DFT results

r2SCAN meta-GGA predicts that LiRhZn₂ (Fm3̄m) has a bulk modulus of 117 GPa.
EAM (force field) predicts that Pt has a bulk modulus of 281 GPa. Measurements on it find a bulk modulus of 277 GPa (isothermal).
DFT-LDA gives KC (I4₁/acd) a bulk modulus of 27 GPa.
DFT (PBE) predicts that Si (Ia3̄) has a bulk modulus of 83 GPa. In experiments on it, the bulk modulus is 117 GPa (Si-III (bc8), pressure derivative fixed at 5, compression).
SevenNet-0 (machine-learned potential) gives B3 MgSe a bulk modulus of 48 GPa. Measurements on MgSe (Fm-3m) find a bulk modulus of 62.8 GPa (powder, energy-dispersive X-ray diffraction under pressure).
MACE-MPA-0 (machine-learned potential) predicts that Rh₂Ni (P3̄m1) has a bulk modulus of 249 GPa.
PET-OMat-S (machine-learned potential) gives NaCl-type SnS a bulk modulus of 53 GPa. In experiments on SnS (Pnma), the bulk modulus is 36.6 GPa (synchrotron powder XRD under pressure).
SevenNet-0 (machine-learned potential) predicts that Li₂NbOsSe₆ (R3) has a bulk modulus of 46 GPa.